With PBE0@PBE, we obtain for a Mo-on-Al substitution (MoAl) (site 3 of 3) in Al3GaO6 (aluminum gallium oxide) (R3) (1 in every 12 substituted) (remark: doubtful) a calculated max. energy gap near EF of 3.800 eV. In experiments on Al3GaO6 (alloy, R-3c), the band gap is 7.88 eV (film, XPS energy-loss onset). Calculations on GeSi3 (P3m1) with LAK yield a calculated max. energy gap near EF of 0.919 eV and a calculated HOMO-LUMO energy gap ΔEHL of 0.919 eV. With PBE+U, we obtain for a neutral Ag monovacancy (VAg) in AgCrS2 (silver chromium disulfide) (R3m) (-2% biaxial strain in the (0001) plane, 28-atom supercell) (remark: doubtful: the moment doesn't fit the electron count, so bands are partly filled on this k-mesh) a calculated max. energy gap near EF of 0.899 eV and a calculated HOMO-LUMO energy gap ΔEHL of 0.000 eV. With GGA-PBEsol, we obtain for Pb substituting for Ga (site 1 of 2) in GaAlN2 (P3m1) (1 in 8) a calculated max. energy gap near EF of 1.407 eV and a calculated HOMO-LUMO energy gap ΔEHL of 0.000 eV.